## HfZrCN in R3m, no. 160, (11-20) surface plane, 9.7 Å thick film
PBEsol results
γ_surf: 3.40 J m-2

## silicon dioxide in Cc, no. 9, (010) surface plane, 4.4 Å thick film
SevenNet-l3i5 (machine-learned potential) results
γ_surf: 0.55 J m-2
lab value: SiO2 (amorphous): mean surface energy = 0.26 J/m² (296 K, total surface energy, anhydrous, heat of solution)

## CoNiB in Ima2, no. 46
r2SCAN results
electronic DOS in a window of about ±0.2 eV centered on the Fermi energy: 0.733 states/eV per atom
spin polarisation near the Fermi level: -50.72 %
largest single-site spin moment (m_max): 1.270 Bohr magnetons

## MnP-type PdSi in Pnma
SevenNet-0 (machine-learned potential) results
remark: doubtful: it relaxed to a cell whose proportions differ from the given one's by over 8%
volume per atom: 14.8 Å³/atom
lab value: volume = 14.51 Å³/atom (diffraction)

## LaPtSb in F-43m
PBE results
theoretical HOMO-LUMO energy gap ΔEHL: 0.082 eV

## B2NAs in P3m1
LDA results
theoretical Eg: 0.00 eV

## Pd4Ni2Si3 in Amm2
MACE-MPA-0 (machine-learned potential) results
remark: without LO-TO splitting
maximum zone-center phonon frequency (no LO-TO splitting): 368 cm-1

## NiAgIn4 in I422, no. 97, (100) surface plane, 6.8 Å thick film
SevenNet-0 (machine-learned potential) results
γ_surf: 0.38 J m-2

## Heusler TiRu2Al in Fm-3m
PBEsol results
electronic DOS in a window of about ±0.2 eV centered on the Fermi energy: 0.879 states/eV per atom
avg. Fermi velocity vF: 3.430 10⁵ m/s

## Cs2PtCl6 in Fm-3m
PBE results
low-frequency dielectric constant: 5.9

## As2Se2S, free-standing 2D crystal
PBE results
alloy formation energy referenced to the corresponding As2Se3 and As2S3 sheets: -3.018 meV atom⁻¹

## HfZrO4 in Pmmn, (100) surface, 7.1 Å film
r2SCAN results
E_vac − E_CBM: 2.05 eV

## HfGeSi4N8 in I-4, neutral Ge-on-Si antisite, 28-atom cell, from the pure elements
PET-OMat-S (machine-learned potential) results
ΔEf: 2.39 eV

## WMoAl10 in P312, no. 149, tin incorporated on the aluminum sublattice (site 5 of 5), 1 out of 30
PBE results
substitutional energy: 1.13 eV

## Ga6P5As in P3m1, neutral Ga-on-P antisite (site 3 of 5), 36-atom cell, from the pure elements
PBE results
remark: doubtful: it includes the strain energy of another functional's geometry
ΔEf: 2.55 eV

## rock salt rubidium fluoride in Fm-3m, no. 225, (001) surface plane, 11.5 Å thick film
PBE+D3(BJ) results
remark: doubtful: it includes the strain energy of another functional's geometry
γ_surf: 0.27 J m-2

## Cu2CoSiS4 in I-42m, no. 121, neutral vacancy on the silicon sublattice, 32-atom cell, chemical potentials of the pure elements
TPSS results
remark: not the ground state; doubtful: it includes the strain energy of another functional's geometry
ΔEf: 3.15 eV

## AlGa3N4 in P-43m
PBEsol results
volume per atom: 11.1 Å³/atom

## KCaCO3F, slab cut parallel to the (11-20) plane, ~8 Å thick
HSE06 results
theoretical Eg: 5.48 eV

## LiCoF4 in P21/c, no. 14, (010) surface plane, 4.8 Å thick film
MACE-MPA-0 (machine-learned potential) results
remark: not the ground state
γ_surf: 0.30 J m-2

## rock-salt YN in Fm-3m
PET-MAD-S 1.6 (machine-learned potential) results
polycrystalline longitudinal elastic wave velocity vl: 7.316 km s⁻¹
speed of sound (shear waves, polycrystal): 4.565 km s⁻¹
elastic Debye temperature θD: 610.3 K

## wurtzite mercuric sulfide, copper incorporated on the mercury sublattice, 1 out of 18
HSEsol results
total spin magnetic moment of the cell: 2.999 Bohr magnetons
largest single-site spin moment (m_max): 0.302 Bohr magnetons

## L10 FePt in P4/mmm, (110) surface, 5.7 Å film
LDA results
electronic DOS in a window of about ±0.2 eV centered on the Fermi energy: 1.109 states/eV per atom
largest single-site spin moment (m_max): 3.034 Bohr magnetons

## InGa2N3 in Cmc21, no. 36
PBEsol results
remark: doubtful
average ε∞: 6.854
n∞ (orientational average): 2.618
lab value: InGa2N3 (alloy, P63mc): electronic permittivity = 5.48 (film, NIR-UV spectroscopic ellipsometry)